Simulation summary

r²SCAN+rVV10 with independent particles and HSE06's gap, where absorption reaches 1 per μm run on triclinic Hg7InS6Cl5 (P-1), on the r2SCAN+rVV10 structure finished: computed optical (excitonic) gap = 2.97 eV [experiment: Hg7InS6Cl5 (triclinic): band gap 2.54 eV]
B3LYP run on CoP3 (Im-3) finished: computed VBM–CBM gap = 0.59 eV [experiment: band gap 0.43 eV (skutterudite, 298 K)]
PBE0 run on orthorhombic magnesium ferrite (Imma) finished: computed minimum direct band gap = 3.90 eV
vdW-DF3-opt2 run on orthorhombic YGa (Cmcm) finished: volume = 23.5 Å³ per atom [experiment: volume 23.79 Å³/atom (diffraction)]
LDA run on hexagonal lanthanum(III) oxide (P-3m1) finished: elastic constant C33 = 138 GPa, elastic constant C44 = 70.2 GPa, elastic constant C66 = 46.0 GPa
HSEsol run on cubic Mn5Si3O12 (Ia-3d) (remark: in the listed cell's axes, as a mean over any domains of the calculated C2/c structure) finished: elastic constant C11 = 254 GPa, elastic constant C12 = 115 GPa, elastic constant C13 = 115 GPa, elastic constant C33 = 254 GPa, elastic constant C44 = 60.6 GPa, elastic constant C66 = 60.6 GPa
HSEsol run on monoclinic Zn2MoO4(TeO3) (P21) finished: computed minimum direct band gap = 4.82 eV
GGA-PBEsol run on Y3Ga5O12 (Ia-3d) finished: volume = 11.5 Å³ per atom [experiment: volume 11.55 Å³/atom (diffraction)]
BEEF-vdW run on jadarite NaLiHSiB3O8 finished: cell parameter a = 6.837 Å, b lattice parameter = 13.982 Å, c-axis length = 7.786 Å, interaxial angle β = 124.20 degrees
LDA run on wurtzite BeO (P63mc) finished: incompressibility = 232 GPa [experiment: bulk modulus 212 GPa]
GGA-PBE run on cubic Cr23C6 (Fm-3m) finished: cell parameter a = 10.544 Å [experiment: a = 10.638 Å (cubic)]
r²SCAN run on rutile zinc difluoride (P42/mnm) finished: ε(0) = 7.5
r²SCAN0 run on monoclinic sodium trititanate (P21/m) finished: top Γ-point phonon frequency ν_max with the long-range dipole-dipole (LO-TO) correction = 1005 cm⁻¹
GGA-PBE run on monoclinic Na7Co2O6 (C2/c) finished: cell parameter a = 14.870 Å, b lattice parameter = 5.795 Å, c-axis length = 10.583 Å, interaxial angle β = 105.00 degrees
HSEsol run on hübnerite (manganese(II) tungstate) finished: volume = 11.3 Å³ per atom [experiment: volume 11.53 Å³/atom (diffraction)]
LDA run on orthorhombic BaHgS2 (Pmc21) finished: computed minimum direct band gap = 1.13 eV